DFT results

Crystal  Symmetry  Case  Functional  Remark  Result  experiment
Al5InAs5P  Cm  -  PBE  -  calculated band gap 1.55 eV  -
Be<sub>4</sub>CuAl  Cm  V<sub>Be</sub><sup>×</sup> defect (12-fold site), biaxial ε<sub>∥</sub> = -4.5% on (110), 36 atoms/cell  PW91  -  density of states within about 0.4 eV of the Fermi level 0.186 states/eV per atom  -
KVSe2  C2/c  (001) surface, 7.8 Å film  PBEsol  -  mean distance to the nearest neighbour 2.529 Å; distance between the film's outermost nuclei 6.269 Å; shortest distance between two atoms 2.238 Å  -
1T-TiSe2  P-3m1  -  r²SCAN  doubtful: it includes the strain energy of another functional's geometry  energy of formation -1.27 eV per atom  -
Sn2Si3C2Ge3  Cm  In substituting for Sn (3-fold site), 1 in 6  RPBE  doubtful: it includes the strain energy of another functional's geometry  substitution energy -0.35 eV  -
Co<sub>2</sub>AgCu<sub>2</sub>  C2/m  -  MACE-MPA-0 (machine-learned potential)  -  lowest optical phonon at the zone centre (negative if imaginary) 118.1 cm⁻¹  -
InAuAl<sub>2</sub>P<sub>4</sub>  Pmm2  V<sub>P</sub><sup>×</sup> defect (next to 2 Al and 2 Au), 32-site supercell  revPBE+D3(BJ)  -  density of states within about 0.4 eV of the Fermi level 0.251 states/eV per atom  -
BaNiS2  P4/nmm  Al substituting for Ni, 12.5% Al  PBE  doubtful  net spin moment of the cell 0.000 μB; largest spin moment on one atom 0.000 μB  -
orthorhombic GeS  Pnma  sheet, 2 layers  rVV10  -  electron affinity 3.54 eV  GeS (Pnma): electron affinity = 4.11 eV (photoemission ionisation energy minus band gap)
AlSb  I-4m2  (100) surface, 8.2 Å film  PW91  -  density of states within about 0.2 eV of the Fermi level 0.476 states/eV per atom  -
TiPtSe<sub>2</sub>Te<sub>2</sub>  P3m1  nanosheet, 2 ML  rVV10+SOC  -  density of states within about 0.2 eV of the Fermi level 0.407 states/eV per atom  -
ZrN  I4/mmm  N<sub>i</sub><sup>×</sup> defect, biaxial ε<sub>∥</sub> = -0.75% on (001), 32 atoms/cell  PBE  -  largest shift of a host atom 0.313 Å  -
NaTaN2  R-3m  (11-20) surface, 7.8 Å film  PBEsol  -  electron affinity 2.87 eV  -
NaCdSb  Pnma  (010) face, 4.7 Å thin film  PBEsol  -  electron affinity 3.23 eV  -
WTeO<sub>6</sub>  R-3  -  PET-OMAD-S (machine-learned potential)  -  volume 12.4 Å³ per atom  -
Hf<sub>2</sub>NbTi<sub>5</sub>Si<sub>8</sub>  Pmm2  -  r²SCAN  -  lattice constant a 3.635 Å; lattice constant b 7.466 Å; lattice constant c 9.192 Å  -
Al<sub>3</sub>GaP<sub>4</sub>  P-43m  -  GW (G0W0 from PBE)  -  calculated band gap 2.21 eV  -
CoWP  Pnma  Zn<sub>Co</sub> defect, on 1 of 8 sublattice sites  r²SCAN  -  density of states within about 0.4 eV of the Fermi level 0.629 states/eV per atom  -
Au2CuSn3  P-3m1  -  PET-MAD-S 1.6 (machine-learned potential)  -  bulk modulus 81 GPa  -
beta-MoSi<sub>2</sub>  P6<sub>2</sub>22  (0001) face, 8.8 Å thin film  PW91  -  work function 4.19 eV  MoSi2 (I4/mmm): work function = 4.73 eV
rutile SnO2  P42/mnm  (100) surface, 4.8 Å film  PW91  -  electron affinity 6.21 eV  SnO2 (P42/mnm): electron affinity = 4.45 eV
MnCo<sub>3</sub>  Pm-3m  -  vdW-DF-C09  doubtful  energy of formation 0.05 eV per atom  -
WMo2  Fmmm  (001) surface, 6.7 Å film  PBE  -  density of states within about 0.2 eV of the Fermi level 0.949 states/eV per atom  -
NiSi<sub>2</sub>  Fm-3m  Fe<sub>Ni</sub> defect, on 1 of 8 sublattice sites  PBE  -  density of states within about 0.4 eV of the Fermi level 0.221 states/eV per atom  -